DFT results

## CrSO6 (P4mm, #99)
r²SCAN+rVV10 results
volume per atom: 12 Å^3/atom

## InAlPAs (R3m, #160)
GGA-PBEsol results
cell length a: 4.090 angstrom
c: 19.97 angstrom
crystal density: 4.266 g cm⁻³
mean nearest-neighbor separation: 2.431 angstrom

## α-NaOH (Cmcm, #63)
PBE0@PBE results
computed E_g (direct): 5.568 eV

## Ge2Ga2Te5 (P-3m1)
DFT-LDA results
remark: doubtful: the k-mesh, or the interpolation on it, may be too coarse
DOS within ~0.2 eV of E_F: 0.348 states/eV per atom

## La3AlO6 (R-3)
SevenNet-0 (machine-learned potential) results
formation energy: -3.3 eV/atom

## Tl2TeCl6 (Fm-3m, #225), -1% uniaxial strain along [001]
DFT-LDA results
remark: without LO-TO splitting
top zone-centre optical mode: 311 cm^-1

## WMoS2Se2 (P3m1, #156), +1% uniaxial strain along [11-20]
PBE+D3(BJ) results
⟨ε_⊥⟩: -0.175 %

## TaNbO5 (Pm, #6)
HSE06@PBE results
computed energy band gap: 3.7 eV

## Si5GeN8 (Pm, #6), +1.5% uniaxial strain along [100]
GGA-PBEsol results
volume per atom: 11 Å^3/atom

## Co2CuAl3 (C2/m, #12), -3.6% biaxial strain in the (001) plane
GGA-PBEsol results
DOS within ~0.2 eV of E_F: 0.621 states/eV per atom
spin polarization around the Fermi energy: -21.91 %
largest on-site spin moment: 0.497 μ_B

## Ga2AlPAs2 (I-4m2), +3% biaxial strain in the (001) plane
HSE06@PBE results
computed energy band gap: 1.3 eV

## ZrTiO4 (I-4m2, #119)
GGA-PBEsol results
frequency of the lowest Γ-point optical mode (negative values denote imaginary frequencies): -141.8 cm^-1

## Cu2Ga2Se3Te (R3m, #160)
optB88-vdW results
remark: doubtful: it includes the strain energy of another functional's geometry
formation energy: -0.1 eV/atom

## cubic Na3SbS4, -2% uniaxial strain along [111]
GGA-PBEsol results
total (electronic + ionic) dielectric constant: 14

## rock-salt AgBr (Fm-3m), +1% biaxial strain in the (111) plane, other dimensions held
HSE results
computed E_g (direct): 3.894 eV
measured: unstrained AgBr (phase not stated): smallest direct gap 4.44 eV (4.2 K, exciton peak plus binding energy, optical absorption)

## MoSeTe (P-6m2), -2.25% biaxial strain in the (0001) plane
HSE06@PBE results
computed energy band gap: 0.8 eV

## Rb2NaBiCl6 (P4/mmm, #123)
GGA-PBE results
harmonic average of the effective mass of holes over crystal directions: 2.205 mₑ

## K2NiO2 (I4/mmm, #139)
GGA-PBEsol results
largest on-site spin moment: 1.199 μ_B

## CsRbFe4As4 (Cmmm), -3.6% biaxial strain in the (100) plane
PET-OMat-S (machine-learned potential) results
volume per atom: 21 Å^3/atom

## LiNbO3 (C2/m, #12)
PET-OMat-S+D3(BJ) (machine-learned potential) results
volume per atom: 12 Å^3/atom
measured: LiNbO3 (R3c): volume 10.62 Å³/atom (diffraction)

## strontiofluorite (SrF2), +0.8% biaxial strain in the (110) plane
HSE06@PBE results
computed energy band gap: 9.0 eV

## Nb2W2As3P5 (Cm, #8)
PET-OMat-S (machine-learned potential) results
remark: without LO-TO splitting
top zone-centre optical mode: 372 cm^-1

## LaIr5 (P6/mmm)
MS2 results
computed energy band gap: 0.0 eV
measured: band gap 0 eV (D2d, a metal, no gap)

## MnSbO2F2 (C2/c, #15)
PBE+U results
volume per atom: 14 Å^3/atom